Simulation summary

## MoNiP(10-10) slab (P-62m, no. 189), spin-restricted
r²SCAN results
electron work function: 4.2 eV

## Y2MnCo2 (Immm)
r²SCAN results
volume per atom: 19 Å³/atom

## Pt3Au2 (R-3m), (01-15) surface
r²SCAN results
surface energy per unit area: 1.3 J/m2

## HgZn2Se3 (Imm2, no. 44), temperature: 300, bands: hse06, carriers: holes, doping: 19
perturbation theory (r²SCAN) results
ion-clamped dielectric constant passed to AMSET: 7.9

## RaTi2O5(001) slab (Pnma, no. 62)
r²SCAN results
surface energy per unit area: 0.7 J/m2

## Li5Cu(PO4)2(011) slab (Pm, no. 6)
r²SCAN results
surface energy per unit area: 0.5 J/m2

## Nb4CrSi3 (I4/mcm, no. 140)
r²SCAN results
modulus of rigidity: 113 GPa
elastic modulus (E): 283 GPa

## Sc5SiTe5 (C2/m)
Eliashberg theory (on r²SCAN's linear response, with PBEsol's spin-orbit correction) results
r2SCAN electronic specific heat coefficient γ, including any spin-orbit correction: 8.95 mJ/(mol K²)
superconducting transition temperature from anisotropic Eliashberg theory in r2SCAN, including any correction for spin-orbit coupling: 0.0 K
λep (r2SCAN, with any SOC correction): 0.18
isotropic Eliashberg Tc (r2SCAN, SOC-corrected where applicable): 0.0 K
electron–phonon coupling constant times mean square phonon energy: 81.4 meV²
α²F-weighted log-average phonon energy from r2SCAN, including any correction for SOC: 17.0 meV

## Ruddlesden–Popper NaLaTiO4
r²SCAN+U results
magnetic moment per atom: 0.0 μ_B/atom

## MgCu2 (Fd-3m)
phonons alone in r²SCAN, at 300 K results
r2SCAN electron mean free path at 300 K, including any spin-orbit correction: 18.6 nm
electron-phonon resistivity ρe-ph at T = 300 K: 4.67 micro-ohm cm
measured: resistivity = 5.24 μΩ cm (298 K)

## BeZnSn2As4 (I-4, no. 82)
derived from AMSET without the carriers' screening of phonons (r²SCAN's bands fitted to HSE06's, with spin-orbit coupling), and from the phonons' Boltzmann equation (r²SCAN) results
maximum p-type thermoelectric figure of merit at 900 K (κL scaled from 300 K): 0.6

## Mg3Au2Zn(041) slab (Cmmm, no. 65)
r²SCAN results
surface energy per unit area: 0.9 J/m2

## Cu2BeSiTe4 (I-4, no. 82)
r²SCAN results
calculated Kane parameter Ep for the transition across the lowest direct bandgap: 1.74 eV

## ZnS (P6222, no. 180), temperature: 600, doping: 20
a constant relaxation time in r²SCAN with spin-orbit coupling results
Seebeck coefficient at 600 K and an electron concentration of 10²⁰ cm⁻³ in the constant relaxation time approximation: -73 μV K⁻¹
thermopower at 600 K for hole doping of 10²⁰ cm⁻³ within the constant scattering time approximation: 210 μV K⁻¹

## rock-salt SnAs (Fm-3m)
r²SCAN results
volume per atom: 24 Å³/atom

## LiMg8Au6 (R-3), (02-21) surface
r²SCAN results
surface energy per unit area: 0.9 J/m2

## Nd2Fe15Co2 (R-3m)
r²SCAN+DMFT at 600 K with a fixed double counting, paramagnetic, with an assumed rate for phonons results
DMFT resistivity at 600 K: 97 micro-ohm cm

## ScSbTe3 (Pnma, no. 62)
HSE06+D3 results
calculated Eg (direct): 1.13 eV
mass density: 6.08 g/cc
formation energy ΔEcp relative to the most competing phases: 29 meV/atom

## LiCaP (Pnma), (001) surface
r²SCAN results
surface energy per unit area: 0.9 J/m2

## C (Immm, no. 71)
Boltzmann equation in r²SCAN+rVV10 results
ratio of coherence conductivity κc to total lattice thermal conductivity κL at 300 K (BTE with the r2SCAN functional): 0.20 %
average relative linewidth ⟨Γ/ω⟩ at 300 K from the r2SCAN phonon Boltzmann equation: 0.13 %
direction-averaged lattice thermal conductivity κL at 300 K from dispersion-corrected r2SCAN: 87.5 W m-1 K-1
measured: C (Fd-3m): thermal conductivity = 2200 W/(m K) (300 K)

## Nb2VRu5B2 (P4/mbm, no. 127)
r²SCAN results
E_form: -0.6 eV per atom

## In3VO6 (R-3)
derived from Berry phases for the Born charges (r²SCAN+U) results
largest principal Born effective charge of V: 4.22 e

## SnTe5 (C2, no. 5)
r²SCAN+rVV10 results
E_form: 0.0 eV per atom

## Ba7SiN6 (Pbcn, no. 60)
r²SCAN results
mass density: 5.91 g/cc
formation energy ΔEcp relative to the most competing phases: 43 meV/atom
E_coh: 4.20 eV per atom

## PtS2 (R-3m, no. 166), carriers: electrons
PBEsol, with HSE06's band energies results
percentage of n-type resistivity due to acoustic-phonon scattering, rounded to the nearest 5%: 30 %
conduction-band density-of-states mass from the HSE06 band structure: 1.98 mₑ

## Ac3Cu2Ge4 (C2/m, no. 12)
the Boltzmann equation for a metal (r²SCAN, scaled by Ziman's formula, with PBEsol's spin-orbit correction) results
r2SCAN Ziman electron-phonon resistivity at 77 K, SOC-corrected where applicable: 13.26 micro-ohm cm

## Sr4Cd3Si5 (P63/mmc)
r²SCAN results
volume per atom: 26 Å³/atom

## Fe2Rh5Ge (P4/mmm, no. 123)
r²SCAN results
modulus of rigidity: 82 GPa
elastic modulus (E): 221 GPa

## Sc4AsS4 (I4/m, no. 87)
r²SCAN results
phonon contribution to the resistivity at T = 300 K along the best-conducting axis: 33.97 micro-ohm cm

## Al4SnS8 (R3m, no. 160)
HSEsol results
volume per atom: 19 Å³/atom

## D022 TaGa3, wavelength: 2880, thickness: 10
r²SCAN, for the best-conducting or the mean polarisation results
remark: above a zero of ε1 at 0.43 eV that is too damped to count
lowest plasmon energy ħω_p (highest-conductivity or averaged polarization): 16.04 eV

## TiW7(201) slab (P4/mmm, no. 123)
r²SCAN results
surface energy per unit area: 3.7 J/m2